Calculated properties

According to DFT-PBE, NaCl-type YbAs has an a of 5.806 Å. In experiments on it, a = 5.698 Å (diffraction).
At the HSE06+D3 level, perovskite MgKF3 shows a frequency of the highest optical mode at Γ with LO–TO splitting of 576 cm-1.
At the LC-ωPBE level, LiFePO4 (space group Pnma) (on the r2SCAN+U structure) shows a calculated bandgap of 10.2 eV.
At the r2SCAN-L level, HgBaS2 (space group Pmc2_1, No. 26) shows a calculated Eg^dir of 1.36 eV.
At the RPBE level, A15 GaCr3 (space group Pm-3n, No. 223) shows a mean atomic volume of 12 Å³ per atom. Experiment gives GaCr3 (Pm-3n) a volume of 12.58 Å³/atom (diffraction).
According to DFT (LDA), TmPO4 (space group I41/amd) has a bulk elastic modulus of 178 GPa. Experiment gives it a bulk modulus of 144 GPa (zircon, 300 K, high-pressure XRD).
At the B3LYP level, B1 ZrN shows a bulk elastic modulus of 256 GPa. As measured, it has a bulk modulus of 216 GPa (single crystal, from measured single-crystal elastic constants).
According to revPBE+D3, L21 MnFe2Si has a spin magnetic moment of Fe of 0.56 Bohr magnetons and a spin magnetic moment of Mn of 2.41 Bohr magnetons. When MnFe2Si (Fm-3m) is measured, the ordered moment is 2.3 μB (L2_1 full Heusler, for Mn, neutron diffraction).
At the DFT-PBEsol level, rock-salt UO shows a mean atomic volume of 14 Å³ per atom. Experimentally, it has a volume of 14.89 Å³/atom (diffraction).
According to vdW-DF3-opt2, D022 Pd3Ta (space group I4/mmm, No. 139) has an a of 3.899 Å and a c-axis length of 8.002 Å. Experiment gives Pd3Ta (I4/mmm) a = 3.89 Å (TiAl3 type (DO22)).
According to rVV10, EuB6 (space group Pm-3m) has an a of 4.152 Å. Experimentally, it has a = 4.185 Å (cubic).
At the vdW-DF2, Reuss's bound, as under hydrostatic pressure level, ReB4 (space group P6_3/mmc, No. 194) shows a bulk elastic modulus of 269 GPa.
According to vdW-DF3-opt2, In2SrAs2 (space group P6_3/mmc, No. 194) has an a of 4.262 Å and a c-axis length of 18.101 Å. As measured, In2SrAs2 (P63/mmc) has a = 4.222, c = 18.11 Å (hexagonal EuIn2P2 type, single crystal, 200 K, single-crystal X-ray diffraction).
At the optB86b-vdW level, CsSCN (space group Pnma, No. 62) shows a heat of formation of -0.5 eV atom⁻¹. Experiment gives it a formation enthalpy of -50 kcal/mol, or -0.542 eV/atom (298 K, thiocyanate).
At the HSEsol level, hcp Tc (space group P6_3/mmc, No. 194) shows an a of 2.704 Å and a c-axis length of 4.322 Å. Experiment gives it a = 2.74, c = 4.39 Å (hcp, 293 K).
According to HSE06+D3, InSb2S4Cl (space group C2/m, No. 12) has a heat of formation of -0.6 eV atom⁻¹.